DFT results

Crystal & Space group & System & Theory & Remark & Result & expt. \\
\hline
RuCoNiSi6 & Imm2 & - & MS2 & doubtful: it includes the strain energy of another functional's geometry & formation energy -0.2 eV per atom & - \\
Pb3ZrTi2O9 & P4mm & -1.5% biaxial strain in the (001) plane & DFT-PBEsol & - & mean electron effective mass 0.81 electron masses & - \\
InB$_{3}$Sb$_{4}$ & #215 & - & PET-MAD-S 1.6 (machine-learned potential) & - & bulk modulus 79 GPa & - \\
tungsten selenide (WSe$_{2}$) & - & sheet & HSE06@PBE & - & electron affinity 3.3 eV & - \\
titanium niobium silicide (TiNbSi$_{4}$) & #38 & - & r2SCAN+rVV10 & - & density of states within about 0.2 eV of the Fermi level 0.394 states/eV per atom & - \\
ordered GaP$_{0.5}$As$_{0.5}$ & #156 & same cell size and shape as Al$_{2}$PAs & DFT-HSE06 & - & computed band gap 1.5 eV & unstrained GaP0.5As0.5 (alloy, F-43m): band gap 2.0 eV (300 K) \\
yttrium lutetium oxide (YLuO$_{3}$) & #161 & - & PET-MAD-S 1.6+D3(BJ) (machine-learned potential) & - & volume 14 Å³ per atom & - \\
rh-In$_{2}$O$_{3}$ & - & (0001) in-plane biaxial strain of -2% & PET-OMat-S (machine-learned potential) & - & volume 13 Å³ per atom & unstrained In2O3 (R-3c): volume 12.61 Å³/atom (diffraction) \\
In$_{5}$PAs$_{2}$Sb$_{2}$ & #160 & under an applied pressure of 0.5 GPa & DFT-PBE & - & volume 31 Å³ per atom & - \\
trigonal Ti$_{2}$C & #166 & (10-10) in-plane biaxial strain of -1.5% & GFN1-xTB (tight binding) & - & energy relative to the unstrained cell 6.096 meV/atom; mean in-plane stress, positive in tension -5.555 GPa & - \\
InAl$_{3}$P$_{2}$As$_{2}$ & #25 & +1.6% strain along the [100] axis, no transverse cell relaxation & GLLB-SC & - & hole mass (harmonic mean over directions) 0.303 m_e & - \\
OsPBi & #31 & - & PET-MAD-S 1.6 (machine-learned potential) & - & lowest optical phonon at the zone centre (negative if imaginary) 74.50 cm⁻¹ & - \\
hexagonal Ni$_{2}$In & #194 & under an applied pressure of 4 GPa & DFT-PBE & - & change in volume -2.790 % & - \\
Hf$_{2}$SnGeO$_{8}$ & #65 & (010) in-plane biaxial strain of -1.5% & PBE0@PBE & - & computed band gap 4.8 eV & - \\
PbSi$_{3}$Ge$_{4}$ & #156 & - & DFT-PBEsol & - & density 5.163 g/cm³; mean distance to the nearest neighbour 2.436 Å; lattice constant a 4.010 Å; lattice constant c 26.88 Å; mean distance from the Pb site to its 4 nearest neighbours 2.652 Å & - \\
Ni$_{3}$GeSi$_{2}$ & #11 & - & DFT (LDA) & doubtful: it includes the strain energy of another functional's geometry & formation energy -0.4 eV per atom & - \\
nickeline (NiAs) & P63/mmc & -3% biaxial strain in the (0001) plane & MACE-MPA-0 (machine-learned potential) & - & volume 14 Å³ per atom & unstrained NiAs (P63/mmc): volume 14.07 Å³/atom (diffraction) \\
HfSSe & - & sheet, in-plane strain: +0.75%, biaxial & HSEsol & doubtful & ionization potential 6.2 eV & - \\
sodium magnesium arsenide (NaMgAs) & #129 & (001) in-plane biaxial strain of -0.75% & optB86b-vdW & - & energy relative to the unstrained cell 0.759 meV/atom; mean in-plane stress, positive in tension -0.602 GPa & - \\
intermetallic PtCu$_{2}$Al$_{3}$ & #123 & sheared by +2.25% between the [001] and [100] axes & MACE-MPA-0 (machine-learned potential) & - & energy relative to the unstrained cell 1.678 meV/atom; shear stress 1.740 GPa & - \\
Sn5O6 & P21/c & +3.6% uniaxial strain along [001] & rev-vdW-DF2 & - & volume 18 Å³ per atom & - \\
MnZn & Pm-3m & - & DFT-PBE & - & net magnetic moment 1.5 μB per atom & - \\
Rb4PtPd & R-3m & - & DFT-PBEsol & doubtful & mean electron effective mass 0.55 electron masses & - \\
ruthenium cobalt silicide (RuCo$_{4}$Si$_{10}$) & #166 & ε_[0001] = -1.5%, uniaxial & DFT-PBE & - & computed band gap 0.0 eV & - \\
Ga5AlN5P & P3m1 & at 16 GPa & PET-OMAD-S (machine-learned potential) & - & volume 11 Å³ per atom & - \\
chalcopyrite LiInTe$_{2}$ & - & - & DFT (LDA) & - & volume 32 Å³ per atom & - \\
SiH & #164 & - & GW (G₀W₀@PBE) & - & computed smallest direct gap 3.193 eV & - \\
ordered Sr$_{0.5}$Ba$_{0.5}$HfO$_3$ & P4/mmm, #123 & -0.8% biaxial strain in the (110) plane & PBE0@PBE & - & computed smallest direct gap 6.330 eV & - \\
Ge$_{3}$Si$_{3}$C & #8 & +2% strain along the [001] axis, no transverse cell relaxation & GFN1-xTB (tight binding) & - & density of states within about 0.4 eV of the Fermi level 0.104 states/eV per atom & - \\
GaCN$_{2}$ & #194 & - & DFT-PBEsol & - & volume 11 Å³ per atom & - \\
B$_{2}$AlAsSb$_{2}$ & #156 & - & DFT-PBEsol & - & volume 20 Å³ per atom & - \\
intermetallic ZnCu$_{2}$ & #139 & - & PET-MAD-S 1.6 (machine-learned potential) & - & volume 12 Å³ per atom & - \\